As measured, Rh2Be17 (phase not stated) has a density of 3.6 g/cm³ (X-ray density).
Task: estimate the GGA-PBE result for Rh2Be17 (P-6m2).
Answer: density 3.67 g/cm³, cohesive energy 4.20 eV/atom and states at Fermi level 0.03 per eV per atom

Task: estimate the r²SCAN+rVV10 result for CsZnAuSe₂ (Cmme).
Answer: density 6.52 g/cm³, energy above competing phases -16 meV/atom and cohesive energy 3.21 eV/atom

Q: What does r²SCAN give for Cs₂CrO₂ (Cmcm)?
A: The volume is 24.3 Å³/atom.

Q: What does r²SCAN give for La₅Ni₂Sn (Fmmm)?
A: The energy of formation is -0.36 eV/atom.

In experiments on CaGeO3 (P-1), the formation enthalpy is -1280 kJ/mol (298 K, thermochemical tables).
Task: estimate the GGA-PBE result for CaGeO3 (R-3).
Answer: energy of formation -2.22 eV/atom

Task: estimate the r²SCAN result for KNaMn4P4 (P4/mmm).
Answer: energy of formation -0.66 eV/atom

Task: estimate the r²SCAN result for Tm2CO (R-3m) (remark: 4f moments left out).
Answer: net moment 0.00 μB/atom

Q: What does r²SCAN give for Np₂Ir₃Pb (P6₃/mmc)?
A: The volume is 19.9 Å³/atom.

Q: What does GGA-PBE give for TaNbAs (Pnma)?
A: The volume is 17.1 Å³/atom.

Q: What does r²SCAN+rVV10 give for K₆LaSb₃ (C2/m)?
A: The net moment is 0.00 μB/atom.

Task: estimate the r²SCAN result for elpasolite Cs2NaYF6 (Fm-3m).
Answer: density 4.44 g/cm³, energy above competing phases -29 meV/atom and cohesive energy 4.79 eV/atom

Q: What does HSE give for HfI₂Cl (Amm2)?
A: The calculated least direct gap is 1.04 eV and the density is 4.39 g/cm³.